As measured, ZrO2 (Fm-3m) has a volume of 11.34 Å³/atom (diffraction).
Q: What does DFT (LDA) give for fluorite ZrO2?
A: The cell volume per atom is 10.6 A^3/atom.

Experimentally, ThCu2 (P6/mmm) has a volume of 19.29 Å³/atom (diffraction).
Q: What does rVV10 give for ThCu2 (P6/mmm)?
A: The cell volume per atom is 19.9 A^3/atom.

Task: estimate the HSE06@PBE result for Na6S5O (P31m) (+3.6% biaxial strain parallel to (0001)).
Answer: calculated lowest direct bandgap 2.388 eV

Q: What does PET-OMat-S+D3(BJ) (machine-learned potential) give for PtHfSi (Pnma) (uniaxial strain ∥ [001]: -1.5%)?
A: The E(ε) − E(0) is 3.498 meV/atom and the uniaxial stress (tension positive) is -4.765 GPa.

Q: What does EAM (force field) give for Al2W (Cmmm) (remark: doubtful: it relaxed to a cell whose proportions differ from the given one's by over 8%)?
A: The cell volume per atom is 17.4 A^3/atom.

When MoTe2 (P63/mmc) at ambient pressure is measured, the volume is 24.96 Å³/atom (diffraction).
Task: estimate the DFT (LDA) result for alpha-MoTe2 (external pressure of 1 GPa).
Answer: cell volume per atom 23.7 A^3/atom

Task: estimate the DFT-PBE result for CsH2SbO4 (P2_1).
Answer: θ_D from elastic constants 170.8 K

Q: What does DFT (r2SCAN) give for Re7Ti (P2/m)?
A: The cell volume per atom is 14.8 A^3/atom.